DFT results

Crystal, Space group, Case, Functional, Remark, Result, observed
GaFeZnO₄, "Imma, No. 74", -, r²SCAN+U and HSE06, -, maximum polar-mode LO frequency ωLO 665 cm⁻¹, -
SrTe₂, "I4/mcm, No. 140", -, r²SCAN+rVV10, -, NN Te–Te separation 2.79 angstrom; nearest-neighbour bond length d(Sr–Te) 3.43 angstrom, -
Mn₂SrSb₂, "P3̄m1, No. 164", calculated at 300 K, r²SCAN+rVV10, -, frequency below which phonons contribute 50% of κL in 100 nm grains 60 cm⁻¹; frequency below which phonons contribute 90% of κL in 100 nm grains 109 cm⁻¹, -
CdP4, P21/c, -, r²SCAN, -, ΔEf -0.14 eV per atom, -
CrAuF₆, "R3̄, No. 148", calculated at 600 K, r²SCAN+U, -, κL 4.0 W m-1 K-1; lattice thermal conductivity κl in the absence of isotopic disorder 4.0 W m-1 K-1; κ_lat (grain size 100 nm) 3.1 W m-1 K-1; lattice thermal diffusivity αL 1.3 mm²/s; isochoric heat capacity per unit volume 3.16 MJ/(m³ K); Cv-weighted anharmonic phonon linewidth as % of frequency 6.9, -
ZrS2, P63/mmc, -, r²SCAN+rVV10, has imaginary modes; without LO-TO splitting, highest-frequency Γ mode without LO–TO splitting 355 cm⁻¹, "ZrS2 (1T trigonal, P-3m1): highest zone-centre phonon 334 cm⁻¹ (300 K, micro-Raman spectroscopy)"
Sr₃InB₃O₉, "R3̄, No. 148", calculated at 600 K, r²SCAN, -, lattice thermal conductivity along the a axis 1.1 W m-1 K-1; lattice thermal conductivity along [010] 1.1 W m-1 K-1; lattice thermal conductivity along the c axis 1.4 W m-1 K-1, -
ZrSnTe4, Cmc21, -, r²SCAN with spin–orbit coupling, "The undoped crystal's own electrons and holes change the coefficient by 10 μV/K or more up to 10¹⁹ per cm³ at 600 K and up to 10²⁰ at 900 K, and the second set's often at heavier doping and lower temperature too. Those values hang on the gap, and on giving electrons and holes the same relaxation time. r2SCAN usually makes a gap too narrow. HSE06 gives these bands a gap of 0.50 eV", intrinsic Scc(300 K) 275 μV K⁻¹; intrinsic Scc(600 K) 164 μV K⁻¹; intrinsic Scc(900 K) 124 μV K⁻¹, -
Gd5Lu3O12, I212121, -, r²SCAN, -, phonon cut-off frequency ν_max 599 cm⁻¹; maximum longitudinal phonon frequency at the Gamma point 589 cm⁻¹; phonon band centre 296 cm⁻¹; TD derived from the average phonon frequency 568 K; widest phononic band gap 40 cm⁻¹; ZPE 55.1 meV per atom, -
MgBiIO₆, "P312, No. 149", -, r²SCAN, without LO-TO splitting, highest-frequency Γ mode without LO–TO splitting 704 cm⁻¹, -
Ba3Hf2Se7, I4/mmm, electrons, HSE06 with spin–orbit coupling, -, Seebeck coefficient S at T = 600 K and doping concentration 1e+18 cm⁻³ -488 μV K⁻¹; Seebeck coefficient S at T = 600 K and doping concentration 1e+19 cm⁻³ -292 μV K⁻¹; Seebeck coefficient S at T = 600 K and doping concentration 1e+20 cm⁻³ -116 μV K⁻¹, -
strontium trisulfide, "P4̄2₁m, No. 113", -, r²SCAN, -, static dielectric constant κ 13.2, -
NiCu₂O₂, "C2/c, No. 15", -, r²SCAN+U, -, phonon cut-off frequency ν_max 679 cm⁻¹; maximum longitudinal phonon frequency at the Gamma point 674 cm⁻¹; phonon band centre 297 cm⁻¹; TD derived from the average phonon frequency 570 K; widest phononic band gap 33 cm⁻¹; ZPE 55.2 meV per atom, -
RbAs, "P2₁2₁2₁, No. 19", -, r²SCAN and r²SCAN+rVV10, -, electronic contribution to the dielectric constant 6.43; ε_ionic 3.38; optical refractive index 2.53; birefringence Δn 0.810; reflectivity below the band gap 0.189; electronic polarisability 10.4 Å³ per formula unit, -
Sc₂SrBa₂O₆, "I4/mmm, No. 139", holes, r²SCAN with spin–orbit coupling, -, Seebeck coefficient S at T = 600 K and doping concentration 1e+18 cm⁻³ 640 μV K⁻¹; Seebeck coefficient S at T = 600 K and doping concentration 1e+19 cm⁻³ 442 μV K⁻¹; Seebeck coefficient S at T = 600 K and doping concentration 1e+20 cm⁻³ 247 μV K⁻¹; Seebeck coefficient S at T = 600 K and doping concentration 1e+21 cm⁻³ 98 μV K⁻¹, -
PdZnCuF₆, "P3̄1c, No. 163", -, r²SCAN and HSE06, -, electronic contribution to the dielectric constant 2.68; ε_ionic 3.35; optical refractive index 1.64; birefringence Δn 0.018; reflectivity below the band gap 0.058; electronic polarisability 9.39 Å³ per formula unit, -